WNi6In (space group P4/mmm); PET-OMat-S (machine-learned potential); formation energy: -0.1 eV/atom
TaMo₃Se₇Te (space group #156), at 1.5 GPa; optB86b-vdW; density of states within about 0.4 eV of the Fermi level: 0.239 states/eV per atom
InGaZnO₄ (space group #160); r2SCAN0; calculated band gap: 4.0 eV; vs experiment: InGaZnO4 (R-3m): band gap 3.27 eV (powder, optical gap)
Zr₂TiAg (space group #123); PBEsol; density of states within about 0.2 eV of the Fermi level: 0.828 states/eV per atom; mean Fermi velocity: 2.604 10⁵ m/s; shear modulus (Hill average): 43.95 GPa; Young's modulus (Hill average): 116.6 GPa; elastic constant C11: 172.3 GPa; elastic constant C12: 56.24 GPa